When Mo3NbS8 (P-6m2, #187) is calculated with PBE+D3(BJ), the D_calc is 5.022 g/cm³, the mean nearest-neighbor separation is 2.415 Å, the a-axis length is 3.186 Å, the c is 23.98 Å and the mean bond length between the Nb site and its 6 nearest neighbours is 2.441 Å.
When TaMo3CN (Cm) (+1.5% biaxial strain in the (001) plane) is calculated with r2SCAN, the cell volume per atom is 12.8 Å^3/atom.
When PtPdNi2Ge4 (Pm, #6) (+1.2% biaxial strain parallel to (001)) is calculated with PBEsol, the a-axis length is 5.607 Å, the b is 3.565 Å, the c is 5.889 Å, the D_calc is 10.01 g/cm³, the mean nearest-neighbor separation is 2.402 Å and the minimum first-shell coordination distance d_min of Ge is 2.376 Å.
We ran PET-OMat-S (machine-learned potential) on ZrNb2TaSi8 (C222, #21) and found that its compression modulus is 160 GPa.
When rock-salt SrS (Fm-3m) is calculated with PBE+D3, the cell volume per atom is 27.6 Å^3/atom. In experiments on SrS (Fm-3m), the volume is 27.26 Å³/atom (diffraction).
We ran PBE on TiSn3S7Te (R3m) (+0.75% biaxial strain in the (0001) plane) and found that its a-axis length is 7.742 Å, its c is 17.41 Å, its D_calc is 4.168 g/cm³, its mean nearest-neighbor separation is 2.555 Å, its minimum first-shell coordination distance d_min of Te is 2.928 Å and its longest Te–X distance (X = first-shell neighbor) is 2.928 Å.
When AlB3N2As2 (Pmm2) is calculated with r2SCAN (remark: doubtful), the directionally averaged hole effective mass (harmonic mean) is 0.317 m_0.
We ran r2SCAN+rVV10 on Bi2InSbTe6 (R3m, #160) (remark: doubtful) and found that its electronic density of states near the Fermi level (within about 0.2 eV) is 0.037 states/eV per atom.
When an isolated sheet of PtSe2 (under an in-plane biaxial strain of +1%) is calculated with GFN1-xTB (tight binding), the lowest ω_opt(Γ) (< 0 if imaginary) is 145.5 cm-1.
We ran PBE on Hf5Co9As7 (Amm2, #38) and found that its highest spin magnetic moment among all atomic sites is 1.360 μB.
When Hg2SSe (P-4m2, #115) is calculated with PBEsol, the C44 is 20.77 GPa, the Voigt-Reuss-Hill Poisson ratio ν_VRH is 0.380, the v_L (polycrystal) is 3.093 km s⁻¹, the shear sound speed (polycrystalline) is 1.359 km s⁻¹ and the elastic Debye temperature θ_D is 151.8 K.
When GaAl5P3As3 (P3m1, #156) (+2% biaxial strain parallel to (0001)) is calculated with r2SCAN, the lattice strain perpendicular to the (0001) planes is -0.926 %.
We ran PBE on Sr2HfTiO6 (Amm2, #38) and found that its compression modulus is 129 GPa.
When Ca3VSe4 (Pm-3m, #221) is calculated with RPBE+U, the net spin moment is 0.00 μB per atom.
When MgCdZnO3 (P3m1) (+1% biaxial strain in the (11-20) plane) is calculated with PBEsol (remark: doubtful), the computed bandgap energy is 0.94 eV.
We ran HSE06 on Ga4PAs3 (P3m1, #156) (same cell size and shape as In4PAs3) and found that its computed bandgap energy is 0.00 eV. Experiment gives Ga4PAs3 (alloy, F-43m) a band gap of 1.72 eV (film, photoluminescence).
We ran r2SCAN0 on HfTi3O8 (Cmmm, #65) and found that its computed bandgap energy is 4.60 eV.
When Cu (Fm-3m, #225) (+0.8% biaxial strain parallel to (001)) is calculated with PBE, the electronic density of states near the Fermi level (within about 0.2 eV) is 0.306 states/eV per atom, the Fermi velocity averaged over the Fermi surface is 10.86 10⁵ m/s and the strain energy is 0.740 meV/atom.
We ran GFN1-xTB (tight binding) on zinc blende GeC and found that its directionally averaged hole effective mass (harmonic mean) is 0.433 m_0, its VRH shear modulus G is 108.5 GPa, its Hill-averaged Young's modulus is 265.1 GPa, its C11 is 265.8 GPa and its C12 is 105.2 GPa.
When RuMnO4 (Cmmm, #65) is calculated with PBEsol (remark: doubtful), the net spin moment is 0.27 μB per atom.
We ran PBE on MgCo7O8 (P3m1) (remark: not the ground state) and found that its highest spin magnetic moment among all atomic sites is 2.554 μB.
We ran r2SCAN on Mg2CdZnO4 (Pm) (-0.8% biaxial strain in the (001) plane) and found that its strain energy is 0.798 meV/atom and its direction-averaged in-plane stress σ_ip (positive for tension) is -1.236 GPa.
We ran PBEsol on PtNi3Al4 (Pm, #6) (uniaxially strained by +1% along [010]) and found that its electronic density of states near the Fermi level (within about 0.2 eV) is 0.358 states/eV per atom, its strain energy is 0.853 meV/atom and its σ (uniaxial, tension positive) is 2.130 GPa.
We ran PBE0 on AlTaO4 (I-4m2) and found that its computed bandgap energy is 4.47 eV.